Crystal	Space group	Case	Functional	Remark	Volume per atom [A^3/atom]	measured
MoOBr2	C2/m, No. 12	ε_biax = +1.2% in the (100) plane	DFT-LDA	-	20.4	-
MnAu5	Amm2, No. 38	-	DFT (PBEsol)	not the ground state	16.6	-
C15 ZrFe2	-	-	PET-OMat-S (machine-learned potential)	-	14.5	volume 14.83 Å³/atom (diffraction)
PtZn2Ge	P63/mmc	-	r2SCAN meta-GGA	-	15.9	-
CdZn5Se4Te2	P31m, No. 157	-	Stillinger-Weber (force field)	-	25.5	-
Ta3TiRh4Cu16	P-43m	-	r2SCAN meta-GGA	-	12.6	-
Ti3GeO	Cmcm, No. 63	-	SevenNet-l3i5 (machine-learned potential)	-	13.3	-
NbPt2Al	Fm-3m, No. 225	-	DFT (PBEsol)	-	15.7	-
La2YBiTe2	Imm2, No. 44	-1.2% uniaxial strain parallel to [001]	DFT (PBEsol)	-	31.9	-
CsTl2NbSe4	I-42m, No. 121	-	HSE06 hybrid DFT	-	35.4	-
In2PSb	P3m1	-	DFT (PBEsol)	-	29.8	-
MgIn2SnO6	P-3m1	-	HSE06+D3	-	12.8	-
Nb2GaC MAX phase	P63/mmc, No. 194	+0.5% uniaxial strain parallel to [0001]	r2SCAN+SOC	-	14.5	-
CdSn3TeSe3	Amm2, No. 38	-	DFT (PBEsol)	-	26.5	-
V2MoGe6	C222, No. 21	-	HSE06 hybrid DFT	-	14.4	-
TiTaIrNi5	Pmm2, No. 25	ε_biax = -0.5% in the (010) plane	PET-OMat-S (machine-learned potential)	-	12.5	-
Cs2SnBrCl3I2	Aem2, No. 39	-	HSE06 hybrid DFT	-	39.9	-
Ag	Im-3m, No. 229	+3.6% uniaxial strain parallel to [001]	DFT (PBEsol)	-	16.7	unstrained Ag (Fm-3m): volume 16.87 Å³/atom (diffraction)
FePdPt2Ni4	P-4m2, No. 115	-	DFT (PBEsol)	-	12.3	-
NaAgZnSnS4	I-4, No. 82	ε_biax = +2% in the (100) plane	HSE06 hybrid DFT	-	24.2	-
ordered Mg0.25Cd0.25Hg0.5Se	Amm2, No. 38	-	r2SCAN meta-GGA	-	28.6	-
Rb2PuCl6	P-3m1, No. 164	-	DFT (PBEsol)	-	29.6	Rb2PuCl6 (P63mc): volume 31.11 Å³/atom (diffraction)
MnRuIrGa	R3m	-	SevenNet-l3i5 (machine-learned potential)	-	13.9	-
ordered InP0.5As0.5	R-3m, No. 166	-	r2SCAN meta-GGA	-	27.4	-